In experiments on PbSe0.5Te0.5 (alloy, Fm-3m), the band gap is 0.3 eV (300 K, optical gap). When Pb2SeTe (space group No. 8) is calculated with HSE06@PBE, the calculated band gap is 1.0 eV. When Bi2ScS4I (space group No. 123) is calculated with PET-MAD-S 1.6 (machine-learned potential), the formation energy is -0.8 eV per atom. When AsTe (space group P63/mmc) (started as NiAs type) is calculated with DFT-PBEsol, the density of states within about 0.2 eV of the Fermi level is 0.564 states/eV per atom and the mean Fermi velocity is 8.863 10⁵ m/s. When Pt4SiGe3 (space group No. 6) (under biaxial strain of -3.6% in the (001) plane, other dimensions fixed) is calculated with DFT-PBE, the mean distance to the nearest neighbour is 2.400 Å, the shortest distance from Si to its first shell of neighbours is 2.342 Å and the longest distance from Si to its first shell of neighbours is 2.539 Å. When TiZrO4 (space group No. 119) (-0.8% (001) biaxial strain) is calculated with PET-OMAD-S (machine-learned potential), the volume is 13 Å³ per atom. We ran DFT (LDA) on CuPbAl2S5 (space group P3m1) and found that its volume is 18 Å³ per atom. When ScNiSi3 (space group Cmmm) is calculated with DFT-PBE, the volume is 15 Å³ per atom. When GaAl3PAs3 (space group No. 25) is calculated with PET-OMAD-S (machine-learned potential), the formation energy is -0.4 eV per atom.